Calculated properties

GeN4Si2 [P21/m, monoclinic], +2% uniaxial strain parallel to [010]; PET-OMAD-S+D3(BJ) (machine-learned potential); lowest optical phonon at the zone centre (negative if imaginary): 127.9 cm⁻¹
hcp aluminium, +3% [1-100]/[11-20] shear strain; PBEsol (remark: doubtful: the differences between the cells may be largely numerical noise or rounding); density of states within about 0.2 eV of the Fermi level: 0.415 states/eV per atom; mean Fermi velocity: 14.83 10⁵ m/s
ordered Ba0.5Sr0.5HfO3 [P4/mmm, tetragonal], P = 4.5 GPa; optB88-vdW (remark: doubtful); hole mass (harmonic mean over directions): 1.253 m_e
Zn3S2Se [P3m1], at 3 GPa; revTPSS; computed smallest direct gap: 1.910 eV
InGaAl4N6 (indium gallium aluminum nitride) [P3m1, trigonal], P = 7.5 GPa; PBE0@PBE; computed smallest direct gap: 3.395 eV
Sr2RuNbO6 [I4/m], -1.5% biaxial strain in the (001) plane; PBEsol; lattice constant a: 5.492 Å; lattice constant c: 8.033 Å; density: 6.376 g/cm³; mean distance to the nearest neighbour: 2.094 Å; shortest distance from Sr to its first shell of neighbours: 2.598 Å; longest distance from Sr to its first shell of neighbours: 3.005 Å
S9SeSn4V [P3m1, trigonal]; LDA; density of states within about 0.4 eV of the Fermi level: 0.202 states/eV per atom; spin polarisation near the Fermi level: 62.39 %; largest spin moment on one atom: 1.072 μB
O2PbTeTi [I4mm, tetragonal], P = 5 GPa; PBE; density of states within about 0.2 eV of the Fermi level: 0.263 states/eV per atom
ordered Na0.5Li2.5As [P3m1, trigonal]; PBEsol; lowest optical phonon at the zone centre (negative if imaginary): 74.46 cm⁻¹
PbSnS3 (lead tin sulfide) [R3m, rhombohedral]; PBE (remark: doubtful: the gap is so narrow that the bands may be inverted); mean electron mass: 0.55 m_e
ordered In0.5GaAl0.5O3 [Cm, monoclinic], -1.5% (010) biaxial strain; PBEsol; lattice constant a: 12.07 Å; lattice constant b: 3.123 Å; lattice constant c: 5.945 Å; density: 5.759 g/cm³; mean distance to the nearest neighbour: 1.872 Å; shortest distance from O to its first shell of neighbours: 1.819 Å
CuPt-ordered Ga0.5Al0.5As, P = 0.5 GPa; MACE-MPA-0 (machine-learned potential); lowest optical phonon at the zone centre (negative if imaginary): 70.93 cm⁻¹
V3Mn [Cmmm], +2.4% uniaxial strain along [001], other dimensions held; PET-OMAD-S (machine-learned potential); energy relative to the unstrained cell: 5.542 meV/atom; uniaxial stress, positive in tension: 6.006 GPa
MnPbSTe [R3m, rhombohedral]; PBE (remark: not the ground state); net moment: 1.2 μB/atom
In2AsSb [P4mm], started as P4mm; r2SCAN; lattice constant a: 5.742 Å; lattice constant c: 12.91 Å; density: 6.655 g/cm³; mean distance to the nearest neighbour: 2.810 Å; shortest distance from In to another atom: 2.871 Å
Mg5ZnP2BiAs [Amm2]; HSE06; computed band gap: 0.6 eV
Al2AsBi [P3m1, trigonal]; PBE; lowest optical phonon at the zone centre (negative if imaginary): 42.80 cm⁻¹
ordered Ba0.5Sr0.5ZrO3 [P4/mmm, tetragonal], -1.6% (110) biaxial strain; PBE (remark: doubtful); energy relative to the unstrained cell: 7.687 meV/atom
tetragonal PbTiO3 [P4mm], +1.5% uniaxial strain along [100]; GW (G₀W₀@PBEsol); computed smallest direct gap: 4.591 eV
TaWSe4, sheet; r2SCAN; work function: 5.4 eV
AgCrSeTe [R3m, rhombohedral], +1.5% (0001) biaxial strain; PBE; net moment: 0.8 μB/atom
BiGeSbTe4, sheet, +2% equibiaxial in-plane strain; LDA (remark: doubtful: the k-points may have missed a band edge, or a crossing of bands); ionization energy: 5.6 eV
ordered PbZr0.5Ti0.5O3 [P4/mmm, tetragonal], P = 4.5 GPa; PBEsol (remark: doubtful); mean electron mass: 0.72 m_e
ordered Hg0.25Mg0.75S0.75Te0.25 [Cm, monoclinic]; SevenNet-l3i5 (machine-learned potential); bulk modulus: 46 GPa
zinc-blende InAs [F-43m], +3% biaxial strain in the (110) plane; AM05; volume: 30 Å³/atom; vs experiment: unstrained InAs (F-43m): volume = 27.79 Å³/atom (diffraction)
Bi2O2Se [I4/mmm]; PBEsol; hole mass (harmonic mean over directions): 0.467 m_e; vs experiment: hole mass = 2.41 m_e (single crystal, longitudinal, ARPES)
HfTi2N3 (hafnium titanium nitride) [I4/mmm, tetragonal]; LDA (remark: doubtful: it includes the strain energy of another functional's geometry); energy of formation: -2.1 eV/atom
HfSSe, sheet, ε = +3.2% along the shortest lattice translation, zero transverse strain; PBE (remark: without LO-TO splitting); top optical phonon: 296 cm-1
TaW2ReSe8 (tantalum tungsten rhenium selenide) [Pmm2, orthorhombic], +1.6% uniaxial deformation along [001], cell otherwise fixed; PBE; density of states within about 0.4 eV of the Fermi level: 0.365 states/eV per atom
Ag2CuO3 (silver copper oxide) [C2/c, monoclinic], +3% uniaxial strain parallel to [100]; PBEsol; density of states within about 0.4 eV of the Fermi level: 0.500 states/eV per atom; energy relative to the unstrained cell: 1.943 meV/atom; uniaxial stress, positive in tension: 1.659 GPa
elemental mercury [P6/mmm, hexagonal]; r2SCAN+D3(BJ) (remark: doubtful); density of states within about 0.2 eV of the Fermi level: 0.150 states/eV per atom
Ti2VCN2 [Imm2]; PBEsol; energy of formation: -1.4 eV/atom